Calculated properties

[SevenNet-l3i5+D3(BJ) (machine-learned potential)] Al2AsPO8 (space group P222): minimum optical phonon frequency ω_min at the Γ point (imaginary modes negative) = 70.86 cm⁻¹
[PET-OMat-S (machine-learned potential)] trigonal CrTiN₂ (space group P3m1): elastic stiffness constant C44 = 42.85 GPa, Poisson's ratio (Voigt–Reuss–Hill average) = 0.379, v_L (polycrystal) = 7.267 km s⁻¹, polycrystalline shear wave velocity = 3.203 km s⁻¹, Debye temperature (elastic) = 477.8 K
[PBE+D3(BJ)] trigonal NbZrHfS₆ (space group P3m1), (0001) plane strained biaxially by +2.4%: strain perpendicular to the (0001) plane = -0.891 %
[PET-MAD-S 1.6 (machine-learned potential)] orthorhombic CdAu₂Pt₄Li (space group Pmmm), (001) plane strained biaxially by +1.2%: elastic strain energy = 1.751 meV/atom, mean in-plane stress (negative in compression) = 1.413 GPa
[PBEsol] Al7N2P3As2 (space group Imm2), +1% uniaxial strain along [001]: unit-cell edge length a = 3.703 Å, unit-cell parameter b = 3.705 Å, unit-cell parameter c = 35.86 Å, crystallographic density D_x = 3.104 g/cm^3, mean NN distance = 2.212 Å, min. N–1NN distance = 2.021 Å
[GLLB-SC] trigonal Zn₅CdS₆ (space group P3m1), pressure: 0.5 GPa: effective mass of electrons = 0.21 m_0
[PBE] ScGaBiAlO6 (space group R3): minimum optical phonon frequency ω_min at the Γ point (imaginary modes negative) = 125.7 cm⁻¹
[LDA] monoclinic InAu₃Sb (space group P2/m): density of states within about 0.2 eV of the Fermi energy = 0.360 states/eV per atom
[PBEsol] PtMnSb (space group F-43m): net magnetic moment μ = 1.34 μB/atom [measured: saturation moment per atom 1.38 μB (C1b)]
[PBEsol+D3(BJ)] PbCsCl₂Br perovskite (space group P4/mmm): E_f = -1.57 eV atom⁻¹
[PBEsol] BiScSb₂S₆, nanosheet: effective mass of electrons = 0.25 m_0
[r2SCAN] cubic KSF (space group Fm3̄m), uniaxial [111] strain of +1.5%: elastic strain energy = 0.317 meV/atom, uniaxial stress (+ tensile, − compressive) = 0.474 GPa
[rev-vdW-DF2] tetragonal ordered Cd₀.₂₅Zn₀.₇₅S (space group P4mm): volume = 21.1 Å^3/atom
[PET-OMat-S (machine-learned potential)] carbon, nanosheet, in-plane ε_xx = ε_yy = -0.8%: minimum optical phonon frequency ω_min at the Γ point (imaginary modes negative) = 862.3 cm⁻¹
[WC] tetragonal SiTeH₂ (space group P4/mmm): density of states within about 0.2 eV of the Fermi energy = 0.339 states/eV per atom
[PET-OMAD-S (machine-learned potential)] monoclinic PdTiZr₂Si₄ (space group Pm), (010) plane strained biaxially by +1.2%: volume = 16.3 Å^3/atom
[LDA] cubic Co₂MnGe (space group Fm3̄m), pressure: 8 GPa: net magnetic moment μ = 1.24 μB/atom [measured: Co2MnGe (Fm-3m) at ambient pressure: saturation moment per atom 1.278 μB (saturation magnetisation)]
[rigid-ion Morse (force field)] monoclinic SnGe₂SiO₈ (space group C2/m), uniaxial [001] strain of +1%, laterally clamped: elastic strain energy = 1.221 meV/atom, uniaxial stress (+ tensile, − compressive) = 3.974 GPa
[optB88-vdW] orthorhombic ordered Hf₀.₇₅Zr₀.₂₅O₂ (space group Cmmm), pressure: 10 GPa: volume = 10.4 Å^3/atom
[PET-OMAD-S (machine-learned potential)] vacancy-ordered double perovskite Cs2WCl6 (space group Fm-3m): G_Hill = 7.25 GPa, E_VRH = 18.08 GPa, elastic stiffness constant C11 = 19.38 GPa, elastic stiffness constant C12 = 8.19 GPa, elastic stiffness constant C44 = 8.62 GPa, Poisson's ratio (Voigt–Reuss–Hill average) = 0.247
[PBEsol] trigonal dititanium nitride (space group P3̄m1), using the Ti₂O cell parameters: density of states within about 0.2 eV of the Fermi energy = 1.060 states/eV per atom, mean carrier speed at the Fermi energy = 2.130 10⁵ m/s, direction-averaged Drude plasma frequency = 3.997 eV, ω_p (basal plane) = 3.850 eV, Drude ħω_p (c-axis component) = 4.275 eV, ρ_0λ averaged over transport directions = 7.621 10⁻¹⁶ Ω m²
[HSE06@PBE] pyrochlore cadmium pyrotantalate, (001) plane strained biaxially by +3%: computed minimum direct energy gap = 3.716 eV
[RPBE] orthorhombic ordered In₀.₇₅Al₀.₂₅P (space group Pmmm): E_f = 0.14 eV atom⁻¹
[rSCAN] ReBiO4 (space group Cmcm): computed E_g = 0.00 eV